{"formula": "In2MoO6", "sg": "P42/mnm", "case": "(001) slab, 4.8 Å film", "xc": "DFT (PBE)", "E_vac − E_VBM [eV]": 5.16}
{"formula": "In2PSb", "sg": "P-4m2", "case": "point defect Sn_Sb, 1 in 8", "xc": "PET-OMAD-S+D3(BJ) (machine-learned potential)", "substitutional energy [eV]": 0.66}
{"formula": "LiIr", "sg": "P-6m2", "xc": "RPBE", "N(E) within ~0.2 eV of EF [states/eV per atom]": 0.635}
{"formula": "InAlS3", "sg": "R3c", "xc": "DFT (PBE)", "volume [Å³/atom]": 19.9}
{"formula": "CsSrBr3", "sg": "Pnma", "case": "(001) surface, 8.1 Å film", "xc": "SevenNet-l3i5 (machine-learned potential)", "E_surf [J m⁻²]": 0.14}
{"formula": "rutile vanadium dioxide", "sg": "P42/mnm", "case": "(100) slab, 4.5 Å film", "xc": "DFT (PBE)", "work function φ [eV]": 5.18, "expt.": "VO2 (P21/c): work function = 4.81 eV"}
{"formula": "Sb2Se2Te", "sg": "R-3m", "xc": "revPBE+D3(BJ)", "volume [Å³/atom]": 27.1, "expt.": "Sb2Se2Te (R3m): volume = 28.79 Å³/atom (diffraction)"}
{"formula": "InSbSeTe2", "sg": "R3m", "xc": "PET-MAD-S 1.6+D3(BJ) (machine-learned potential)", "remark": "without LO-TO splitting", "ω_max(Γ) [cm^-1]": 188}